Q: What does LDA give for In4P2AsSb (I-4)?
A: The V/N is 27.2 Å^3/atom.

Q: What does HSE06 give for RhRbSe2 (R-3m)?
A: The calculated band gap is 1.80 eV.

Q: What does GFN1-xTB (tight binding) give for Al3PAs2 (Imm2)?
A: The lowest optical-branch frequency at the BZ center (negative for an imaginary mode) is 67.64 cm^-1.

Q: What does r²SCAN give for ZnMgSiO4 (Cmc21)?
A: The hole effective mass (harmonic mean over directions) is 1.418 m_0 and the ω_max(Γ) of the simulation cell is 854.0 cm^-1.

Task: estimate the PET-OMat-S (machine-learned potential) result for ZnAg3La2 (Cm).
Answer: V/N 24.2 Å^3/atom

Q: What does optB88-vdW give for Au4Ta (I4/m)?
A: The formation energy from the elements is -0.02 eV/atom.

Q: What does SOGGA11 give for Rh4Ti3HfAs4 (P-43m)?
A: The electron band mass is 0.69 m_0.

Q: What does PBEsol give for InLiCs2Cl6 (Fm-3m) (at 1 GPa)?
A: The lowest optical-branch frequency at the BZ center (negative for an imaginary mode) is 54.62 cm^-1, the mean clamped-ion dielectric constant is 3.303, the n_∞ (orientational average) is 1.817 and the birefringence Δn (n_e − n_o) is 0.000.

Task: estimate the r²SCAN+D3(BJ)-ATM result for ZnMg (R-3m).
Answer: V/N 18.1 Å^3/atom

Task: estimate the optB88-vdW result for ordered Hf0.5Ti0.5Se2 (P2/m).
Answer: V/N 24.2 Å^3/atom

Q: What does PBEsol give for Ga5BP6 (Pmm2) (remark: without LO-TO splitting)?
A: The highest optical phonon frequency at Γ is 666 cm^-1.

In experiments on Ni3Co (alloy, Fm-3m), the ordered moment is 1.9 μB (for Co, neutron diffuse scattering).
Task: estimate the r²SCAN+rVV10 result for Ni3Co (I4/mmm).
Answer: average DOS within approximately ±0.2 eV of the Fermi level 1.137 states/eV per atom, mean carrier speed at the Fermi energy 2.866 10⁵ m/s, spin polarisation in the vicinity of the Fermi level -75.95 % and highest spin magnetic moment among all atomic sites 1.950 μB

Experimentally, TiS2 (C2/m) has a volume of 39.12 Å³/atom (diffraction).
Task: estimate the r²SCAN+D3(BJ)+SOC result for titanium disulfide (R-3m).
Answer: V/N 19.7 Å^3/atom

Q: What does r²SCAN give for Mg2BaO3 (Immm) (at 8 GPa)?
A: The V/N is 12.4 Å^3/atom.

Task: estimate the PBEsol result for Sn3HfS7Se (R3m).
Answer: bulk modulus 39 GPa

Q: What does rVV10 give for Sn6SiS2O6 (R3m) (remark: doubtful)?
A: The hole effective mass (harmonic mean over directions) is 1.289 m_0.